Calculated properties

Formula & Symmetry & System & Method & Remark & Result & measured \\
\hline
LiScBi & P4/nmm & - & r2SCAN+rVV10 & - & energy of formation -0.55 eV/atom & - \\
RhTeCl & C2/m & - & r2SCAN+rVV10 & - & energy of formation -0.71 eV/atom & - \\
HgNb2Te4 & P3m1 & - & vdW-DF3-opt2 & - & net moment 0.00 μB/atom & - \\
Ca3Pt2 & R-3 & - & r2SCAN & - & energy of formation -0.91 eV/atom & - \\
Cu5Zn6S9 & P3m1 & - & r2SCAN & - & density 4.65 g/cm³; energy above competing phases 20 meV/atom; cohesive energy 3.41 eV/atom; states at Fermi level 0.19 per eV per atom & - \\
BaTm2NiO5 & P4/mbm & - & r2SCAN & 4f moments left out & net moment 0.00 μB/atom & - \\
RbICl & I4/mmm & - & r2SCAN+rVV10 & - & volume 39.1 Å³/atom & - \\
Pt2Ag & Fd-3m & (311)-oriented surface & PBE & - & surface energy 1.28 J/m2 & - \\
β-Cu2HgI4 & I-42m & - & r2SCAN+rVV10 & - & net moment 0.00 μB/atom & - \\
MgSiO3 (magnesium metasilicate) & C2221 & - & r2SCAN & - & volume 12.9 Å³/atom & MgSiO3 (Pbca): volume = 10.39 Å³/atom (diffraction) \\
Heusler UAu2In & - & - & PBEsol with Hubbard-I f levels & - & theoretical gap in the Hubbard-I limit, where it is zero or a 4f level sets it 0.0 eV & - \\
Nb (columbium) & - & - & PBE & - & volume 18.1 Å³/atom & volume = 18.56 Å³/atom (diffraction) \\
HgSeSO7 & P21 & - & r2SCAN & - & volume 16.2 Å³/atom & - \\
KIr2SiB & I4mm & (001)-oriented surface & r2SCAN & - & surface energy 0.43 J/m2 & - \\
Mg5Pd4Pt2Hg & P4mm & (110) surface & r2SCAN & - & work function 4.10 eV & - \\
AcGaO3 & R-3c & no spin & r2SCAN & - & volume 12.3 Å³/atom & - \\